When ZrNbSe2Te2 (P-3m1, No. 164) is calculated with HSE06, the mean density of states in a window of roughly ±0.2 eV centred on E_F is 0.445 states/eV per atom.

We ran vdW-DF on CoNi3Si8 (Cmmm, No. 65) (+1.5% biaxial strain in the (010) plane) and found that its atomic volume is 14.2 A^3/atom.

When rock-salt HgO (Fm-3m) is calculated with RPA@r2SCAN (remark: doubtful: it includes the strain energy of another functional's geometry), the relative energy vs. the Pnma polymorph is 127.4 meV/atom.

When NiAs-type barium oxide (P63/mmc, No. 194) is calculated with PBEsol, the calculated band gap is 2.42 eV. As measured, BaO (Fm-3m) has a band gap of 3.95 eV.

We ran MACE-MPA-0 (machine-learned potential) on Hf3VCo4 (P4/mmm, No. 123) and found that its G_H is 48.09 GPa, its polycrystalline Young's modulus (Hill) is 130.6 GPa, its elastic stiffness c11 is 201.5 GPa, its elastic stiffness c12 is 123.3 GPa, its elastic stiffness c13 is 130.3 GPa and its elastic stiffness c33 is 212.1 GPa.

When Cs3AgH4 (Imm2, No. 44) is calculated with PBEsol, the enthalpy of formation is -0.14 eV/atom.

When MoPt2-type VNi2 (+3.6% biaxial strain in the (001) plane, other dimensions held) is calculated with r2SCAN, the average nearest-neighbor distance ⟨d_NN⟩ is 2.495 angstrom, the shortest Ni–X distance (X in the first shell) is 2.495 angstrom and the distance from Ni to its farthest first-shell neighbor is 2.593 angstrom.

When TaPd (P4/nmm, No. 129) is calculated with r2SCAN, the incompressibility is 221 GPa.

We ran LDA on MnAu9Cu2 (P4/mmm, No. 123) (remark: doubtful: it includes the strain energy of another functional's geometry) and found that its enthalpy of formation is 0.03 eV/atom.

We ran TASK on RbAgC2N2 (R-3m, No. 166) and found that its average electron effective mass is 1.10 mₑ.

We ran r2SCAN on Co3PtPdNi7 (Fmmm) and found that its enthalpy of formation is -0.01 eV/atom.

When Pd3Ni7 (C2/m, No. 12) is calculated with PBEsol, the unit-cell edge length a is 13.01 angstrom, the lattice parameter b is 3.621 angstrom, the cell length c is 5.100 angstrom, the density is 10.31 g/cc, the average nearest-neighbor distance ⟨d_NN⟩ is 2.508 angstrom and the lattice angle β of the conventional cell is 101.8 °.